Computed values

Compound; Symmetry; Case; Functional; Remark; Result; measured
tetragonal SrLa2S2H4; I4/mmm, no. 139; -; PBEsol; -; "lowest optical phonon frequency at Γ (imaginary shown as negative) 74.83 cm^-1; orientationally averaged electronic relative permittivity ε_r,∞ 6.550; long-wavelength refractive index n_∞ averaged over polarisation directions 2.559"; -
rhombohedral LaCuZn2; R3m, no. 160; -; PBEsol; -; "lowest optical phonon frequency at Γ (imaginary shown as negative) 74.32 cm^-1; phonon-limited in-plane resistivity ρ_ab at 300 K 27.06 μΩ-cm; phonon-limited resistivity along the c axis at 300 K 80.90 μΩ-cm; electron-phonon interaction constant lambda 0.666; electronic MFP λ_e (T = 300 K) 4.733 nm"; -
monoclinic Mg2ZnCdSe4; Cm, no. 8; (010) biaxial strain, ε = +2%; r2SCAN; without LO-TO splitting; highest-frequency Γ mode without LO–TO splitting 289 cm^-1; -
trigonal Ga3AlP2Sb2; P3m1, no. 156; -; r2SCAN; -; density of states within about 0.2 eV of the Fermi energy 0.020 states/eV per atom; -
LaIr2B2; Fddd; -; HISS; -; density of states within about 0.2 eV of the Fermi energy 0.310 states/eV per atom; -
monoclinic Cs2HfCl2I4; C2/m, no. 12; -; r2SCAN; -; largest normal-mode wavenumber at the simulation cell's Brillouin-zone center 290.5 cm^-1; -
hexagonal HfTiSi; P-62m, no. 189; -; r2SCAN+rVV10; -; volume per atom 17.0 Å³/atom; -
rhombohedral SrBi2O4; R-3m, no. 166; ε_[11-20] = +4.5%, uniaxial; CHGNet 0.3.0+D3(BJ) (machine-learned potential); without LO-TO splitting; highest-frequency Γ mode without LO–TO splitting 632 cm^-1; -
tetragonal Al2Si; P4/nmm, no. 129; cell parameters taken from Mg2Si; r2SCAN; -; "mean nearest-neighbour (NN) spacing 2.769 Å; average Al-site bond length (first coordination sphere) 2.914 Å"; -
trigonal Ga2Al4N5P; P3m1, no. 156; -; r2SCAN; -; volume per atom 12.0 Å³/atom; -
rhombohedral MgCd2WO6; R3, no. 146; P = 5 GPa; OFR2; -; calculated electronic band gap 2.60 eV; -
CeSnO4; P4/mmm; 1 + 1 superlattice; HISS; -; calculated electronic band gap 2.76 eV; -
orthorhombic InAlPAs; Pmm2, no. 25; (010) biaxial strain, ε = -1.2%; r2SCAN; -; "cell parameter a 4.022 Å; b-axis length 4.131 Å; c-axis length 5.722 Å; theoretical density 4.326 g/cc; mean nearest-neighbour (NN) spacing 2.441 Å; shortest In nearest-neighbour distance 2.545 Å"; -
Ti2ZnN; P63/mmc; -; WC; -; density of states within about 0.2 eV of the Fermi energy 0.551 states/eV per atom; -
rhombohedral Mg2Cu3As; R-3m, no. 166; -; SevenNet-0 (machine-learned potential); -; formation energy -0.17 eV/atom; -
Rb2NbCl6; Fm-3m; -; r2SCAN; -; density of states within about 0.2 eV of the Fermi energy 1.187 states/eV per atom; -
monoclinic InSn3C3N; Pm, no. 6; -; LAK; -; average electron effective mass 0.12 mₑ; -
rock-salt magnesium selenide; -; -4.5% strain along [111], no Poisson relaxation; r2SCAN; -; "mean nearest-neighbour (NN) spacing 2.696 Å; shortest Se nearest-neighbour distance 2.696 Å; longest Se bond length in the first coordination shell 2.696 Å"; -
monoclinic Ag6Si; C2/m, no. 12; -; PBEsol; -; bulk modulus K 117 GPa; -
B3As2Sb; Imm2; +1.2% biaxial strain in the (010) plane; PET-OMat-S (machine-learned potential); -; "isotropic average of the lattice thermal conductivity tensor at 300 K 217.3 W m-1 K-1; average lattice thermal conductivity of the isotopically pure crystal at 300 K 256.8 W m-1 K-1"; -
monoclinic CdGe2O2Br2; C2/m, no. 12; -; HLE17; -; hole effective mass (harmonic mean over directions) 1.866 mₑ; -
orthorhombic B3PAsSb; Imm2, no. 44; P = 3 GPa; vdW-DF; -; volume per atom 14.9 Å³/atom; -
tetragonal NiAgAl4; P4/mmm, no. 123; -; HSE06; -; density of states within about 0.2 eV of the Fermi energy 0.265 states/eV per atom; -
tetragonal In4As3Sb; P-4m2, no. 115; -; r2SCAN0; -; calculated min. direct gap 1.091 eV; -
monoclinic Mg3Te2S; Cc, no. 9; (001) biaxial strain, ε = -1.5%; PBEsol; -; volume per atom 28.7 Å³/atom; -
MnGaGe; P4/nmm; -0.8% uniaxial strain along [100]; BEEF-vdW; -; magnetization M 0.73 Bohr magnetons per atom; unstrained MnGaGe (P4/nmm): net moment 0.553 μB/atom (at 4.2 K, from the saturation magnetisation)
tetragonal Fe4Al3; I4/mmm, no. 139; +4.5% strain along [001], no Poisson relaxation; PBEsol; -; "density of states within about 0.2 eV of the Fermi energy 0.685 states/eV per atom; degree of spin polarisation around E_F -21.23 %; maximum local spin moment 2.125 Bohr magnetons; energy relative to the unstrained structure 12.80 meV atom⁻¹; uniaxial stress (tension positive) 7.029 GPa"; -
Zr2Ti2GeSi; P4mm; +1% biaxial strain in the (001) plane; PET-OMat-S (machine-learned potential); without LO-TO splitting; highest-frequency Γ mode without LO–TO splitting 325 cm^-1; -
monoclinic In2PSb; Cm, no. 8; -; HSE06; -; calculated electronic band gap 0.48 eV; -
LiK3S2; P-4m2; -; r2SCAN; -; formation energy -1.18 eV/atom; -
hexagonal Ga2TeS; P6_3mc, no. 186; P = 4 GPa; LDA; without LO-TO splitting; highest-frequency Γ mode without LO–TO splitting 341 cm^-1; -
rhombohedral PbBrI; R-3m, no. 166; (0001) biaxial strain, ε = -2%; HSE06+D3; -; volume per atom 39.8 Å³/atom; -